First-principles data

## half-Heusler HfPtGe
GW (G0W0 from PBE) results
calculated minimum vertical band gap: 1.432 eV

## Ti$_{2}$HfMoC$_{4}$ (C2/m, #12), -1.2% [010] uniaxial strain
r2SCAN results
volume: 10.7 Å^3/atom

## B$_{2}$NP (P-6m2, #187)
PBE+D3(BJ) results
E$_{f}$: 0.16 eV/atom

## ordered CuIn$_{0.5}$Al$_{0.5}$O$_{2}$ (C2/m, #12), +1% (001) biaxial strain
RPBE results
volume: 12.8 Å^3/atom

## Ti$_{2}$HfCN$_{2}$ (P3m1, #156)
PET-OMAD-S (machine-learned potential) results
remark: without LO-TO splitting
highest phonon wavenumber at q = 0 (without LO–TO splitting): 652 cm⁻¹

## W$_{2}$Se (P4/nmm, #129)
LDA results
calculated E$_{gap}$: 0.00 eV

## B1 KF
optB88-vdW results
volume: 18.9 Å^3/atom
measured: volume 19.11 Å³/atom (diffraction)

## ordered AlAs$_{0.5}$Sb$_{0.5}$ (R3m, #160)
PBEsol results
volume: 26.0 Å^3/atom

## ordered Mg$_{0.25}$Cd$_{0.25}$Zn$_{0.5}$O (P3m1, #156), -2% [11-20] uniaxial strain
PBE results
effective mass of electrons: 0.17 m_e

## Mg$_{6}$Zn$_{2}$CN (P4/mmm, #123), +1.6% equibiaxial strain in (100), other strain components zero
r2SCAN results
N(E) within ~0.2 eV of E$_{F}$: 0.321 states/eV per atom

## ordered Sc$_{0.25}$In$_{0.25}$Al$_{0.5}$N (Aem2, #39)
PET-OMat-S (machine-learned potential) results
shear modulus (VRH average): 74.13 GPa
modulus of elasticity (Hill average): 191.6 GPa
ω$_{max}$(Γ) of the simulation cell: 687.0 cm⁻¹
energy relative to the I-4 ordering: 2.241 meV per atom
Poisson's ratio (Voigt–Reuss–Hill average): 0.292
longitudinal wave velocity of the polycrystalline aggregate: 7.597 km/s

## AlB$_{5}$P$_{6}$ (P-6m2, #187)
r2SCAN+rVV10 results
remark: doubtful: it includes the strain energy of another functional's geometry
E$_{f}$: 0.26 eV/atom